Calculated properties

Compound & Symmetry & System & experiment & Functional & Remark & Result \\
\hline
tetragonal HfTa$_{2}$W$_{3}$C$_{6}$ & P4mm, No. 99 & - & - & SCAN+rVV10 & - & density of states within about 0.4 eV of the Fermi level 0.376 states/eV per atom \\
RuO2 & Pa-3 & - & C44 = 144 GPa (Brillouin scattering) & r²SCAN & - & density of states within about 0.4 eV of the Fermi level 0.508 states/eV per atom; shear modulus (Hill average) 164.2 GPa; Young's modulus (Hill average) 418.8 GPa; elastic constant C11 506.5 GPa; elastic constant C12 213.0 GPa; elastic constant C44 176.9 GPa \\
Mo2RuAl3 & P63/mmc & on the lattice of Nb2RuAl3 & - & HSE & - & density of states within about 0.4 eV of the Fermi level 0.453 states/eV per atom \\
Sc2ZrPdPt2 & C2/c & -1% biaxial strain in the (001) plane & - & DFT-LDA & - & density of states within about 0.4 eV of the Fermi level 0.552 states/eV per atom \\
orthorhombic ZrSc$_{2}$Pt$_{3}$Pd$_{3}$In$_{3}$ & Imm2, No. 44 & (100) plane strained biaxially by -2% & - & r²SCAN & - & density of states within about 0.4 eV of the Fermi level 0.480 states/eV per atom; energy relative to the unstrained cell 10.78 meV/atom; mean in-plane stress, positive in tension -5.137 GPa \\
tetragonal CoNi$_{3}$Ga$_{4}$Ge$_{4}$ & I-42m, No. 121 & - & - & GGA-PBEsol & - & density of states within about 0.4 eV of the Fermi level 0.493 states/eV per atom \\
hexagonal AlB$_{2}$ & P6/mmm, No. 191 & - & - & WC & - & density of states within about 0.4 eV of the Fermi level 0.125 states/eV per atom \\
rhombohedral Ga & R-3m, No. 166 & - & - & GGA-PBEsol & - & density of states within about 0.4 eV of the Fermi level 0.271 states/eV per atom \\
orthorhombic Pt$_{2}$Cu$_{3}$Ag$_{3}$ & Fmmm, No. 69 & - & - & HSE12 & - & density of states within about 0.4 eV of the Fermi level 0.204 states/eV per atom \\
monoclinic Ca$_{2}$IrRhAg & Cm, No. 8 & - & - & SCAN+rVV10 & - & density of states within about 0.4 eV of the Fermi level 0.583 states/eV per atom; energy of mixing from Ca2Rh2Ag and Ca2Ir2Ag in the Immm structure 16.62 meV/atom \\
Ba2CaScSb2 & P-4m2 & - & - & vdW-DF3-opt1 & doubtful: the average over energy may be far from the value at the Fermi level itself, and can even change the other way & density of states within about 0.4 eV of the Fermi level 1.313 states/eV per atom \\
monoclinic ordered Ti$_{2}$Mo$_{0.5}$W$_{0.5}$Al$_{3}$ & C2/m, No. 12 & +1.6% axial strain along [010] at fixed cross-section & - & r²SCAN+SOC & - & density of states within about 0.4 eV of the Fermi level 0.583 states/eV per atom; energy relative to the unstrained cell 2.823 meV/atom; uniaxial stress, positive in tension 3.714 GPa \\
monoclinic Ga$_{4}$AlPN$_{3}$Sb & Cm, No. 8 & - & - & DFT-LDA & doubtful & density of states within about 0.4 eV of the Fermi level 0.104 states/eV per atom \\
monoclinic Pt$_{3}$Pd$_{6}$TlCd$_{2}$ & C2/m, No. 12 & - & - & HSE12s & - & density of states within about 0.4 eV of the Fermi level 0.487 states/eV per atom \\
Ti4SiC3 & Pm-3m & - & - & LDA (VWN) & - & density of states within about 0.4 eV of the Fermi level 0.215 states/eV per atom \\
monoclinic YSc$_{2}$Rh$_{3}$Ni$_{6}$ & C2/m, No. 12 & - & - & optB86b-vdW & - & density of states within about 0.4 eV of the Fermi level 1.102 states/eV per atom; spin polarisation near the Fermi level -17.65 %; largest spin moment on one atom 0.346 μB \\
hexagonal ordered BaAg$_{3}$Al$_{0.5}$Ga$_{1.5}$ & P-6m2, No. 187 & - & - & r²SCAN & doubtful & density of states within about 0.4 eV of the Fermi level 0.494 states/eV per atom \\
tetragonal CoNiAu$_{2}$Sn$_{8}$ & I4/mmm, No. 139 & - & - & r²SCAN+rVV10 & - & density of states within about 0.4 eV of the Fermi level 0.455 states/eV per atom \\
monoclinic InTaSe$_{4}$ & P2/c, No. 13 & - & - & vdW-DF3-opt1 & - & density of states within about 0.4 eV of the Fermi level 0.237 states/eV per atom \\
monoclinic VTe$_{4}$ & C2/c, No. 15 & - & - & rVV10 & - & density of states within about 0.4 eV of the Fermi level 0.501 states/eV per atom; spin polarisation near the Fermi level -5.97 %; largest spin moment on one atom 0.369 μB \\
trigonal ordered TiMoS$_{2.5}$Te$_{1.5}$ & P3m1, No. 156 & uniaxial [1-100] strain of +1.5% & - & HSE12s & - & density of states within about 0.4 eV of the Fermi level 0.210 states/eV per atom \\
θ-MnN & I4/mmm & +1.6% biaxial strain in the (001) plane & unstrained MnN (theta-MnN, tetragonally distorted NaCl type, I4/mmm): ordered moment = 3.3 μB (for Mn, 300 K, neutron powder diffraction) & rev-vdW-DF2+SOC & - & density of states within about 0.4 eV of the Fermi level 0.465 states/eV per atom; largest spin moment on one atom 3.168 μB; largest orbital moment on one atom, in size 0.003 μB \\
monoclinic Ca$_{3}$Ga$_{6}$BiSb$_{2}$ & C2/m, No. 12 & - & - & GGA-PBEsol & - & density of states within about 0.4 eV of the Fermi level 0.415 states/eV per atom \\
Ni9In2Sb & P-3m1 & - & - & BEEF-vdW & - & density of states within about 0.4 eV of the Fermi level 1.107 states/eV per atom; spin polarisation near the Fermi level -10.67 %; largest spin moment on one atom 0.092 μB; energy of mixing from Ni3In and Ni3Sb in the Pm-3m structure -18.11 meV/atom \\
monoclinic Hf$_{2}$Nb$_{7}$ & C2/m, No. 12 & - & - & DFT-LDA & - & density of states within about 0.4 eV of the Fermi level 1.407 states/eV per atom \\
Ti3AlN & Pm-3m & - & - & HSE & - & density of states within about 0.4 eV of the Fermi level 0.662 states/eV per atom; highest zone-centre vibration of the computed cell 647.2 cm⁻¹ \\
monoclinic RhPt$_{5}$ & P2/m, No. 10 & - & - & HSE & - & density of states within about 0.4 eV of the Fermi level 1.168 states/eV per atom \\
KAgTe & P-62m & - & - & DFT-LDA & - & density of states within about 0.4 eV of the Fermi level 0.178 states/eV per atom \\
orthorhombic FeIr$_{5}$ & Cmmm, No. 65 & - & - & GGA-PBEsol & - & density of states within about 0.4 eV of the Fermi level 1.077 states/eV per atom; shear modulus (Hill average) 212.2 GPa; Young's modulus (Hill average) 520.6 GPa; largest spin moment on one atom 2.040 μB; Poisson's ratio (Hill average) 0.227; longitudinal speed of sound in a polycrystal 5.381 km/s \\
NiAuIn2 & P-3m1 & - & - & BEEF-vdW & - & density of states within about 0.4 eV of the Fermi level 0.485 states/eV per atom \\
monoclinic Cu$_{3}$SbTe$_{4}$ & C2/m, No. 12 & - & - & r²SCAN & - & density of states within about 0.4 eV of the Fermi level 0.396 states/eV per atom; highest zone-centre vibration of the computed cell 203.2 cm⁻¹ \\
orthorhombic Co$_{2}$RhNi$_{3}$Sc$_{6}$ & Immm, No. 71 & - & - & HSEsol & - & density of states within about 0.4 eV of the Fermi level 0.495 states/eV per atom \\